Computed values

Experimentally, unstrained O2Si (P42/mnm) has an optical gap of 8.75 eV (single crystal, 290 K, optical absorption threshold).
Q: What does HSE06@PBE give for beta-quartz O2Si (+0.75% uniaxial strain along [1-100])?
A: The calculated Eg (direct) is 7.647 eV.

Task: estimate the PBE+D3(BJ) result for Mo4S7Se [Cm] (-1.6% biaxial strain in the (100) plane).
Answer: calculated Eg (direct) 1.266 eV

Q: What does PBE+D3(BJ) give for ordered W0.25Mo0.75S2 [P-6m2] (+1% biaxial strain in the (0001) plane)?
A: The calculated Eg (direct) is 1.462 eV.

Q: What does hybrid DFT (HSE06) give for Cr2LaO6Sc [R3] (at 5 GPa)?
A: The calculated Eg (direct) is 4.540 eV and the maximum spin magnetic moment on a single atom is 2.796 Bohr magnetons.

As measured, Ga1.5Al0.5O3 (alloy, monoclinic beta, C2/m) has a band gap of 5.15 eV (film, XPS energy loss onset).
Q: What does RPBE give for ordered Ga1.5Al0.5O3 [Cm] (+1% biaxial strain in the (100) plane)?
A: The calculated Eg (direct) is 2.547 eV.

Q: What does DFT (PBE) give for ordered Hf0.5Zr0.5O2 [Pc] (+2% uniaxial strain along [010], other dimensions held)?
A: The calculated Eg (direct) is 4.161 eV.

Q: What does mBJ give for Sn2GeSi3N8 [Pm] (+2.4% uniaxial strain along [001], other dimensions held)?
A: The calculated Eg (direct) is 2.786 eV.

Q: What does AM05 give for Ge3SiO8 [Cmmm] (+1% biaxial strain in the (100) plane)?
A: The calculated Eg (direct) is 1.381 eV.